{"formula": "Hf₄Ti₃In₂PbB₆N₂", "sg": "P3m1", "case": "face: (1 1 0)", "xc": "r2SCAN, with faces that a learned potential relaxed and DFT didn't", "5 nm particle formation energy from slabs optimized with a machine learning potential rather than DFT [eV per atom]": -0.842}
{"formula": "LiAlGeTe4", "sg": "I-4", "xc": "DFT (r2SCAN)", "cell volume per atom [A^3/atom]": 33}
{"formula": "w-BN", "measured": "density = 3.48 g/cm³ (wurtzite, 300 K); BN (hexagonal (layered), P63/mmc): smallest direct gap = 6.42 eV (film, 300 K, photocurrent excitation spectroscopy)", "xc": "hybrid DFT (HSE06)", "calculated lowest direct bandgap [eV]": 10.01, "ρ [g/cc]": 3.53, "energy above the convex hull of competing phases [meV per atom]": 59}
{"formula": "LaPd₇", "sg": "P6₃/mmc", "case": "C interstitial defect", "xc": "DFT (r2SCAN)", "binding energy (BE) of one additional C atom [eV]": -0.72, "relaxation volume Ω_rel of an interstitial carbon atom [Å^3]": 7.8, "change in total magnetic moment of the cell on adding one C atom [μ_B]": 0.00}
{"formula": "SmNiSn (210) surface", "sg": "Pnma", "case": "non-spin-polarized", "xc": "DFT (r2SCAN)", "surface energy σ [J m⁻²]": 1.2}
{"formula": "AcGaO₃", "sg": "R3̄c", "xc": "r2SCAN+U", "E_f [eV per atom]": -3.1}
{"formula": "BaAl₂O₄", "sg": "P2₁2₁2₁", "measured": "BaAl2O4 (P63): density = 3.99 g/cm³", "xc": "DFT (r2SCAN)", "ρ [g/cc]": 4.07, "energy above the convex hull of competing phases [meV per atom]": -22, "E_coh [eV per atom]": 6.27}
{"formula": "Nb₂S₃", "sg": "P6̄m2", "xc": "DFT (r2SCAN)", "elastic shear modulus [GPa]": 28, "Young modulus [GPa]": 70}
{"formula": "Ga₇NbO₁₂", "sg": "P1̄", "xc": "DFT (r2SCAN)", "cell volume per atom [A^3/atom]": 11}
{"formula": "Cd2Sn2Sb3As", "sg": "C2", "case": "(31-1) surface", "xc": "r2SCAN+rVV10", "surface energy σ [J m⁻²]": 0.5}
{"formula": "BaNi₂(AsO₄)₂", "sg": "R3̄", "case": "neutral O monovacancy, oxygen chemical potential at its upper limit", "xc": "DFT (r2SCAN)", "E_form [eV]": 2.4}
{"formula": "SmMnO3", "sg": "Pnma", "xc": "r2SCAN+U", "elastic shear modulus [GPa]": 75, "Young modulus [GPa]": 196}